First-principles data

rock-salt LiCl | revPBE+D3(BJ) | volume per atom 15.6 Å³ per atom; vs experimental value: volume 17.00 Å³/atom (diffraction)
ZrAl4C4 (space group #164), ε_[1-100] = +2%, uniaxial | DFT (r2SCAN) | lattice parameter a 3.385 angstrom | lattice constant c 21.94 angstrom | D_calc 3.820 g cm⁻³ | mean NN distance 2.042 angstrom | distance from aluminum to the closest atom in its first coordination shell 1.916 angstrom | first-shell Al bond distance (max.) 2.221 angstrom; vs experimental value: unstrained ZrAl4C4 (P-3m1): a = 3.325, c = 21.972 Å (X-ray powder diffraction)
ordered Ba0.5Sr0.5HfO3 (space group #123), ε_biax = +1.6% in the (001) plane, all other strains zero | PET-MAD-S 1.6 (machine-learned potential) | E(ε) − E(0) 9.093 meV/atom | mean in-plane stress σ∥ (positive = tensile) 6.140 GPa
Co3PtSi4 (space group R3), +2% uniaxial strain along [0001] | LAK | electronic density of states near the Fermi level (within about 0.2 eV) 0.433 states/eV per atom